Calculated properties

crystal, symmetry, method, remark, result, measured
InAcLi2Se3S, Cm, DFT-r2SCAN, -, energy of formation -1.54 eV per atom, -
Zn4S2SeTe, Amm2, DFT-r2SCAN, without LO-TO splitting, top optical phonon 292 cm⁻¹, -
MgHfO3, R3c, PET-OMAD-S (machine-learned potential), -, elastic constant C44 98.72 GPa; Poisson's ratio (Hill average) 0.265; longitudinal speed of sound in a polycrystal 6.205 km/s; transverse speed of sound in a polycrystal 3.510 km/s; elastic Debye temperature 518.4 K, -
MoP, Pnma, DFT-PBEsol, without LO-TO splitting, top optical phonon 414 cm⁻¹, "MoP (P-6m2): highest zone-centre phonon 409 cm⁻¹ (single crystal, Raman at room temperature)"